| crystal | symmetry | case | theory | remark | result | observed |
|---|---|---|---|---|---|---|
| monoclinic YbFeGe | #12 | - | DFT (r2SCAN) | doubtful | mean atomic volume 19 Å3/atom | volume = 18.36 Å³/atom (diffraction) |
| hexagonal Rh3Pt | #194 | neutral point defect V_Pt, platinum-rich, 24 atoms/cell | DFT (r2SCAN) | - | defect formation enthalpy ΔHf 1.5 eV | - |
| rhombohedral Cd4HgZnTe6 | #146 | point defect Bi_Te (next to 4 Cd), 1 in every 12 substituted | PBE0 | doubtful: a missing or small moment may come from starting with too little spin, or none | calculated largest gap near EF 0.652 eV; M_tot per cell 0.000 Bohr magnetons; max. atomic spin moment ms 0.000 Bohr magnetons | - |
| AuCu3-type YbIn3 | - | - | hybrid DFT (HSE06) | - | density of electronic states g(E) within roughly 0.2 eV on either side of the Fermi level 0.329 states/eV per atom; mean Fermi speed 11.02 10⁵ m/s | - |
| Pd8TeS | P-4 | - | hybrid DFT (HSE06) | - | mean atomic volume 16 Å3/atom | - |
| double perovskite Cs2AgAuCl6 (1 0 0) | #139 | film thickness 3.6 Å | hybrid DFT (HSE06) | - | IP 7.1 eV | - |
| rhombohedral Sb2Se2Te | #166 | point defect W_Sb, 1 in every 14 substituted | r²SCAN+rVV10 | - | ΔE_sub 1.1 eV | - |
| AgOF | C2/m | (010) surface, 4.8 Å film | hybrid DFT (HSE06) | - | calculated lowest direct bandgap 0.894 eV | - |
| HfMn8Al3 | P3m1 | Zn substituting for Al (next to 3 Al, 1 Hf and 12 Mn), 1 in 9 | PET-OMat-S (machine-learned potential) | - | ΔE_sub 0.9 eV | - |
| Al | - | (10-11) film, about 11 Å thick | hybrid DFT (HSE06) | - | calculated band-gap energy 0.0 eV | - |
| NiAg2Al5 | R3m | Zn substituting for Ag (next to 6 Ag and 6 Al), 1 in 8 | DFT (PBEsol) | - | density of electronic states g(E) within roughly 0.4 eV on either side of the Fermi level 0.431 states/eV per atom | - |
| tetragonal SrAg2Si2 | #139 | point defect Cu_Ag, dopant: Cu, 10% | DFT (r2SCAN) | - | density of electronic states g(E) within roughly 0.4 eV on either side of the Fermi level 0.296 states/eV per atom | - |